Computed values

According to SevenNet-0 (machine-learned potential), CoRuAgCu (space group Pmm2) has a volume of 13.8 Å³/atom.
According to PBEsol, Sc₂Ge₂S₇ (space group No. 12) has a volume of 22.6 Å³/atom.
At the HSE06 level, Mg₆SSeTe₄ (space group No. 156) (+1.12% shear strain between [0001] and [11-20]) shows a conduction-band effective mass of 0.25 m_e.
At the PBEsol level, Ni₄Pd₄Fe (space group No. 12) (-1% biaxial strain in the (100) plane) shows a net magnetization of 0.77 μB per atom.
At the PET-OMat-S+D3(BJ) (machine-learned potential) level, AlGa₂In₂Sb₅ (space group No. 21) shows a volume of 31.2 Å³/atom.
According to N12, ThSi2-type YSi₂ has a bulk modulus B0 of 116 GPa.
According to PBEsol, Sr2Ag2CoO2Se2 (space group I4/mmm) has a volume of 17.4 Å³/atom.
At the r²SCAN level, CuPd2In2 (space group P-3m1) shows a D(E) averaged from about 0.2 eV below to about 0.2 eV above EF of 0.400 states/eV per atom.
At the PBEsol level, Sr2Ni6Sn (space group C2/m) shows a volume of 16.3 Å³/atom.
At the HSE06 level, Mg2BeCd3Te6 (space group P3m1) (-1.5% biaxial strain in the (0001) plane) shows a cell length a of 4.436 angstrom, a unit cell dimension c of 22.53 angstrom, a crystal density of 5.019 g/cm³, a mean nearest-neighbor separation of 2.711 angstrom, a minimum distance from Mg to its nearest neighbors of 2.756 angstrom and a longest Mg–X distance (X = first-shell neighbor) of 2.798 angstrom.
According to r²SCAN+SOC, HfTi3N2 (space group P4mm) (+2.25% uniaxial strain along [001]) has a volume of 13.2 Å³/atom.
According to PBEsol, Ti₄Zr₂NbScAs₄ (space group No. 38) has a ΔHf of -0.99 eV atom⁻¹.
According to r²SCAN, Rh₃NiTa₁₂ (space group No. 202) has a calculated band gap of 0.00 eV.
At the r²SCAN level, Pt2Ni2Ge3Si (space group Pm) shows a D(E) averaged from about 0.2 eV below to about 0.2 eV above EF of 0.339 states/eV per atom.
At the revPBE0 level, B₂AsBi (space group No. 160) shows a volume of 17.0 Å³/atom.
According to r²SCAN+rVV10, Ti₂YLiO₆ (space group No. 146) (remark: doubtful) has a hole effective mass mh* harmonically averaged over directions of 6.098 m_e.
At the r²SCAN level, Pd₉Fe₂Mg (space group No. 123) shows a net magnetization of 0.76 μB per atom.
According to MACE-MPA-0 (machine-learned potential), rutile VO₂ (-1.5% uniaxial strain along [110]) has a strain energy Es of 2.178 meV atom⁻¹ and an axial stress under uniaxial loading (tensile positive) of -4.550 GPa.
According to PBEsol, CuGaS₂ (space group No. 166) has a calculated minimum direct energy gap of 1.367 eV. Experiment gives CuGaS2 (I-42d) a band gap of 2.43 eV.
According to r²SCAN+D3(BJ), C₆H₄N₂O₄ (space group No. 14) (at 1.5 GPa) has a conduction-band effective mass of 2.34 m_e.
According to HSE06, Al₂MgSe₄ (space group No. 111) (P-42m order) has a calculated band gap of 3.08 eV.
At the r²SCAN level, Bi2S3 (space group R-3c) shows a GH of 9.45 GPa, an E_VRH of 26.68 GPa, a second-order elastic constant C11 of 56.59 GPa, a second-order elastic constant C12 of 47.97 GPa and a second-order elastic constant C13 of 44.50 GPa. In experiments on Bi2S3 (Pnma), the Young's modulus is 41.5 GPa.
At the r²SCAN level, CoNb₂ (space group No. 164) shows a volume of 15.7 Å³/atom.
At the vdW-DF-cx level, C₃H₉ClSn (space group No. 11) shows a calculated minimum direct energy gap of 4.988 eV.